{"formula": "beta-Sn3N4", "sg": "#176", "expt.": "Sn3N4 (γ, spinel, Fd-3m): density 7.42 g/cm³", "xc": "GGA-PBE", "length of lattice vector a [Å]": 8.939, "length of lattice vector c [Å]": 3.471, "volumetric mass density [g/cc]": 5.698, "avg. NN distance rNN [Å]": 2.051, "shortest Sn–neighbor distance in the first coordination shell [Å]": 2.048, "longest Sn bond length in the first coordination shell [Å]": 2.078}
{"formula": "Ruddlesden-Popper Sr2HfO4", "sg": "#139", "case": "pressure: 4 GPa", "xc": "GGA-PBE", "wavenumber of the lowest-lying optical phonon at the Brillouin zone centre (negative if imaginary) [cm⁻¹]": 60.18, "mean electronic dielectric constant ε∞": 4.078}
{"formula": "WMoTe4", "sg": "Pm", "case": "-3% biaxial strain in the (001) plane, other dimensions held", "xc": "rev-vdW-DF2", "density of states within about 0.4 eV of the Fermi energy [states/eV per atom]": 0.297}
{"formula": "FePtNi", "sg": "#156", "case": "(0001) biaxial strain, ε = -1%", "xc": "r²SCAN", "theoretical band gap Eg [eV]": 0.00}
{"formula": "ZrS2", "sg": "Pca21", "expt.": "ZrS2 (P-3m1): static permittivity 34.5 (in the basal plane, infrared reflectivity)", "xc": "GGA-PBEsol", "remark": "doubtful", "low-frequency dielectric constant": 25.4}
{"formula": "AsF5", "sg": "#194", "xc": "optB88-vdW", "remark": "doubtful", "hole effective mass (harmonic mean over directions) [m_0]": 7.227}
{"formula": "In3Cu5O4", "sg": "Cm", "xc": "GGA-PBEsol", "length of lattice vector a [Å]": 5.880, "length of lattice vector b [Å]": 6.146, "length of lattice vector c [Å]": 10.23, "volumetric mass density [g/cc]": 6.522, "avg. NN distance rNN [Å]": 1.911, "conventional-cell β [deg]": 90.71}
{"formula": "Ca4AsNbS8", "sg": "#12", "xc": "HSE", "remark": "doubtful: so small a gap may close between the k-points", "theoretical band gap Eg [eV]": 0.08}
{"formula": "Ba-122 (BaFe2As2)", "xc": "optB88-vdW", "density of states within about 0.2 eV of the Fermi energy [states/eV per atom]": 0.610}
{"formula": "GePbCSn", "sg": "#156", "xc": "DFT-LDA", "density of states within about 0.2 eV of the Fermi energy [states/eV per atom]": 0.305}
{"formula": "corundum-type Ga2O3", "case": "(0001) biaxial strain, ε = +2.4%", "expt.": "Ga2O3 (R-3c): refractive index 2.01 (film, 269 nm, at 633 nm, spectroscopic ellipsometry); unstrained Ga2O3 (α, corundum, R-3c): electronic permittivity 3.69", "xc": "r²SCAN", "wavenumber of the lowest-lying optical phonon at the Brillouin zone centre (negative if imaginary) [cm⁻¹]": 149.8, "mean electronic dielectric constant ε∞": 4.143, "direction-averaged n(0)": 2.035, "signed birefringence (nε − nω)": -0.059}
{"formula": "La2AlAs3", "sg": "#187", "case": "pressure: 1.5 GPa", "xc": "PET-OMAD-S (machine-learned potential)", "V/N [Å^3/atom]": 24.9}